- rhombohedral barium silicofluoride [R$\bar{3}$m]: PBEsol volume per atom 13.0 Å³/atom [observed: volume 13.08 Å³/atom (diffraction)]